We ran DFT (PBE) on hexagonal SnMn3 (P63/mmc) ((0001) biaxial strain, ε = +1%) and found that its net magnetization is 1.3 μB per atom.
When hexagonal Ga2NCl (P-6m2) (at a pressure of 4 GPa) is calculated with rev-vdW-DF2, the calculated energy gap is 0.0 eV.
We ran r2SCAN meta-GGA on hexagonal Bi2Li3K3 (P-6m2) and found that its mean atomic volume is 34 Å^3/atom.
When Ag3SnP7 (P21/m) (+2% biaxial strain in the (001) plane) is calculated with r2SCAN meta-GGA, the mean atomic volume is 21 Å^3/atom. As measured, unstrained Ag3SnP7 (P21/m) has a volume of 19.82 Å³/atom (diffraction).
We ran DFT (PBE) on orthorhombic SnCo2Lu6 (Immm) and found that its maximum spin magnetic moment on a single atom is 0.000 μ_B.
When a two-dimensional crystal of PbCr2GeI2 (under an in-plane biaxial strain of +1.5%) is calculated with PET-OMat-S (machine-learned potential), the energy difference ΔE with respect to the unstrained lattice is 2.462 meV/atom and the mean in-plane stress (σ_xx + σ_yy)/2 (negative in compression) is 1.001 N/m.
When AlBiO4 (P3221) is calculated with MACE-MPA-0 (machine-learned potential), the E_f is -1.7 eV per atom.
When zinc metagermanate ilmenite is calculated with HSE06@PBE, the calculated smallest valence-to-conduction band gap at the same k-point is 4.063 eV.
When CdBe4S5 (R3m) is calculated with PW91, the mean atomic volume is 16 Å^3/atom.
We ran DFT (PBE) on tetragonal In3AsSb2 (I4/mmm) and found that its mean atomic volume is 27 Å^3/atom.
We ran WC on MnFePtNi (Pmmm) (+2.4% biaxial strain in the (010) plane, other dimensions held) and found that its density of electronic states g(E) within roughly 0.2 eV on either side of the Fermi level is 1.062 states/eV per atom, its ⟨v_F⟩ is 2.934 10⁵ m/s, its degree of spin polarisation around E_F is -52.06 % and its maximum spin magnetic moment on a single atom is 3.412 μ_B.
We ran DFT-LDA on rutile (titanium dioxide) and found that its E_f is -3.5 eV per atom. Experimentally, it has a formation enthalpy of -912 kJ/mol (rutile, 298 K).
When C11b niobium disilicide is calculated with r2SCAN meta-GGA, the E_f is -0.4 eV per atom. In experiments on NbSi2 (P6222), the formation enthalpy is -32.1 kcal/mol, or -0.464 eV/atom (298 K).
We ran DFT-LDA on monoclinic Ni3Co2Fe (P2/m) ((001) biaxial strain, ε_∥ = +1.5%, ε_⊥ = 0) and found that its avg. NN distance r_NN is 2.412 Å, its minimum first-shell coordination distance d_min of Co is 2.411 Å and its longest Co bond length in the first coordination shell is 2.487 Å.
When a two-dimensional crystal of MoO3 (molybdenum trioxide) is calculated with HSE06 hybrid DFT, the calculated smallest valence-to-conduction band gap at the same k-point is 4.118 eV.
We ran MACE-MPA-0 (machine-learned potential) on tetragonal AlRuLa2O6 (P4/mmm) and found that its bulk modulus B_0 is 197 GPa.
We ran DFT (PBE) on MnCrB7C (Pm) and found that its density of electronic states g(E) within roughly 0.2 eV on either side of the Fermi level is 0.277 states/eV per atom, its degree of spin polarisation around E_F is -0.44 % and its maximum spin magnetic moment on a single atom is 0.513 μ_B.
When rock salt titanium nitride (shear strain of +4.5% between the [001] and [110] directions) is calculated with GFN1-xTB (tight binding), the energy difference ΔE with respect to the unstrained lattice is 6.021 meV/atom and the shear component of the stress tensor is 4.618 GPa.
When rhombohedral NbVCB (R3m) is calculated with DFT-LDA (remark: doubtful: the average over energy may be far from the value at the Fermi level itself, and can even change the other way), the density of electronic states g(E) within roughly 0.2 eV on either side of the Fermi level is 0.458 states/eV per atom.
When tetragonal CdSnO2 (P4mm) is calculated with vdW-DF-cx, the calculated energy gap is 0.7 eV.
When orthorhombic AlInSc2N4 (Pmmm) is calculated with DFT (PBE), the CBM effective mass is 0.28 mₑ.
When half-Heusler ScPtSb (F-43m) is calculated with DFT (PBEsol) (remark: without LO-TO splitting), the highest-frequency Γ mode without LO–TO splitting is 229 1/cm.
When orthorhombic AsTaF8 (Cmmm) (at the lattice parameters of SbTaF8) is calculated with PBE+D3(BJ), the CBM effective mass is 2.22 mₑ.
We ran rigid-ion Morse (force field) on orthorhombic TiAl2SrO6 (Imm2) and found that its frequency of the lowest Γ-point optical mode (negative values denote imaginary frequencies) is 122.9 1/cm.